| Crystal | Symmetry | Case | Method | Remark | Result | lab value |
|---|---|---|---|---|---|---|
| ScGeTe | #129 | - | DFT-LDA | - | mean atomic volume 20.8 Å³/atom | - |
| Sn<sub>2</sub>PbGeSe<sub>2</sub>Te<sub>2</sub> | #6 | - | rVV10 | - | enthalpy of formation -0.31 eV per atom | - |
| MoPt2-type VNi<sub>2</sub> | - | +3% uniaxial deformation along [001], cell otherwise fixed | LDA (VWN) | - | DOS near E<sub>F</sub> (about ±0.2 eV) 0.874 states/eV per atom; average Fermi velocity 3.412 10⁵ m/s | - |
| Fr<sub>2</sub>TlInI<sub>6</sub> | #225 | at the lattice parameters of Fr<sub>2</sub>TlInBr<sub>6</sub> | RS-DDH | - | calculated VBM–CBM gap 0.84 eV | - |
| BaPdAgGa | #160 | - | r2SCAN meta-GGA | - | DOS near E<sub>F</sub> (about ±0.2 eV) 0.560 states/eV per atom; average Fermi velocity 5.465 10⁵ m/s; free-carrier plasma energy averaged over all directions 5.130 eV; ħω_p,ab 6.117 eV; intraband plasma energy for polarisation parallel to the c axis 2.032 eV; ⟨ρλ⟩ (orientational average) 13.97 10⁻¹⁶ Ω m² | - |
| ScMoSnN | #187 | - | DFT (PBEsol) | - | mean atomic volume 15.1 Å³/atom | - |
| Si2SeS2 | Cc | on the lattice of Ge2SeS2 | HSE06+BSE | - | binding energy of the first direct exciton 0.537 eV; lowest optically allowed excitonic transition energy 2.382 eV | - |
| Ba<sub>2</sub>BiSbO<sub>5</sub> | #4 | - | DFT (PBEsol) | - | mean atomic volume 17.8 Å³/atom | - |
| LaYSeP | #160 | - | PET-MAD-S 1.6 (machine-learned potential) | without LO-TO splitting | maximum zone-center phonon frequency (no LO-TO splitting) 262 1/cm | - |
| Cu | - | +1.5% equibiaxial strain in (110), other strain components zero | DFT (PBEsol) | - | resistivity ρ at 300 K 1.8 micro-ohm cm | unstrained Cu (Fm-3m): resistivity = 1.678 μΩ cm (polycrystal, 293 K, handbook value) |
| MoRu<sub>3</sub>Si<sub>4</sub> | #146 | - | r2SCAN meta-GGA | - | lowest zone-center optical phonon frequency (negative if imaginary) 155.9 1/cm | - |
| Ca<sub>2</sub>Ag | #139 | - | HSE06 hybrid DFT | - | DOS near E<sub>F</sub> (about ±0.2 eV) 0.731 states/eV per atom; average Fermi velocity 5.208 10⁵ m/s | - |
| Zr<sub>2</sub>ZnAgIn<sub>2</sub> | #187 | - | optB88-vdW | - | DOS near E<sub>F</sub> (about ±0.4 eV) 0.582 states/eV per atom | - |
| V<sub>4</sub>C<sub>2</sub>PS | #187 | - | DFT (PBEsol) | - | calculated VBM–CBM gap 0.00 eV | - |
| TiRuSi | #107 | - | optB88-vdW | - | enthalpy of formation -0.56 eV per atom | - |
| MgCd<sub>3</sub>SSe<sub>3</sub> | #160 | - | DFT (PBEsol) | - | hole effective mass (harmonic mean over directions) 0.263 m₀; Voigt–Reuss–Hill shear modulus 15.71 GPa; Young's modulus E in the Hill approximation 42.86 GPa; C<sub>11</sub> 79.03 GPa; C<sub>12</sub> 42.11 GPa | - |